Calculations on an iodine substitutional on sulfur (next to 3 Pt) in SnPtS₄ (tin platinum sulfide) in P3̄m1 (sublattice concentration 1/16) with r²SCAN+D3(BJ) yield a ΔE_sub of 1.11 eV. Calculations on W₂TeSSe₂ in Pm with r2SCAN (remark: doubtful) yield a CBM effective mass of 0.57 m0. With PBE, we obtain for Sn substituting for In in AgZn2InSe4 in P1 (1 in 4) (remark: doubtful: the moment doesn't fit the electron count, so bands are partly filled on this k-mesh) a calculated maximum gap around the Fermi energy of 0.226 eV and a calculated gap between the highest occupied and lowest unoccupied levels of 0.000 eV. With revPBE, we obtain for intermetallic IrRh₂Co₉ in P6̄2m (remark: doubtful: it includes the strain energy of another functional's geometry) a mixing energy relative to IrCo₃ and RhCo₃ in the P6̄m2 structure of -2.863 meV per atom. Calculations on the (100) surface of ZrHfO₄ (zirconium hafnium oxide) in I4̄m2 (4.0 Å slab) with PBEsol yield an ionization potential of 7.39 eV. With LDA, we obtain for an antimony substitutional on sulfur (site 1 of 4) in Sn₃ZrS₄Se₄ in P3m1 (sublattice concentration 1/12) (remark: doubtful: the moment doesn't fit the electron count, so bands are partly filled on this k-mesh) a M_tot per cell of 0.692 μB and a highest spin magnetic moment among all atomic sites of 0.183 μB. With PBEsol, we obtain for the (0001) surface of 4H-Ag in P63/mmc (12.1 Å film) a DOS within ~0.2 eV of EF of 0.291 states/eV per atom. With r²SCAN+rVV10, we obtain for Be2Br3Cl in Cm (remark: doubtful: it includes the strain energy of another functional's geometry) a mixing energy relative to BeBr₂ and BeCl₂ in the Ibam structure of 2.752 meV per atom. Calculations on the (001) surface of NaAsF6 in Fm-3m (4.0 Å film) with PET-MAD-S 1.6 (machine-learned potential) yield a surface energy of 0.16 J/m². With PBEsol, we obtain for CaMnFeAs2 in I-4m2 an atomic volume of 16.7 Å^3/atom. With LDA, we obtain for a tin substitutional on magnesium (site 2 of 2) in Mg₂GeSiO₆ in R3 (sublattice concentration 1/8) (remark: doubtful) a ΔE_sub of 6.35 eV. With PBE, we obtain for a neutral Zn vacancy (site 3 of 3) in MgZn5O6 in R3 (24-atom cell) an average outward breathing displacement of the defect's nearest neighbours of 0.232 Å and a displacement d_max of the most displaced host atom of 0.245 Å. Calculations on the (111) surface of silicon (15.7 Å slab, dangling bonds saturated with H) with HSE06@PBE yield a conduction band minimum below the vacuum level of 3.56 eV. With PBEsol, we obtain for the (101̄0) surface of intermetallic YGaPb in P6̄2m (6.6 Å slab) a work function φ of 3.59 eV. With r2SCAN, we obtain for ZrTiN2 in R-3m a DOS within ~0.2 eV of EF of 0.347 states/eV per atom. With PET-OMat-S (machine-learned potential), we obtain for As substituting for S (next to 1 Cd and 3 Hg) in CdHgS2 in P3m1 (1 in 18) a ΔE_sub of 1.22 eV. Calculations on HfTi₂CN₂ in P3m1 (+1% biaxial strain in the (0001) plane) with PBE yield a unit-cell parameter a of 3.147 Å and a lattice parameter c of 7.509 Å. Calculations on the (110) surface of Mg₂SSe in P4/mmm (5.3 Å slab) with SevenNet-l3i5 (machine-learned potential) yield a surface energy of 0.26 J/m². With PBE, we obtain for the (112̄0) surface of calcium cyanamide in R3̄m (7.4 Å slab) an ionization potential of 4.67 eV. Calculations on the (110) surface of disilicon dinitride oxide in Cmc2₁ (14.2 Å slab) with PBE yield a calculated electronic band gap of 3.65 eV. Calculations on the (110) surface of β-mercury sulfide in F4̄3m (12.5 Å slab) with HSE03 yield a calculated electronic band gap of 1.05 eV. Experiment gives HgS (F-43m) an optical gap of 0.54 eV (film, absorption edge from transmission and reflection). With MACE-MPA-0 (machine-learned potential), we obtain for the (010) surface of PtNiGe₂ (platinum nickel germanide) in Pmc2₁ (17.9 Å slab) a surface energy of 1.34 J/m². With PBE, we obtain for a (111) surface slab of intermetallic AuBi₂ (approximately 8 Å thick, with Ag on the outermost Bi sites) a DOS within ~0.2 eV of EF of 0.462 states/eV per atom. With rSCAN, we obtain for Cd₄HgTe₅ (cadmium mercury telluride) in Imm2 (remark: doubtful: it includes the strain energy of another functional's geometry) a formation energy per atom of -0.48 eV atom⁻¹.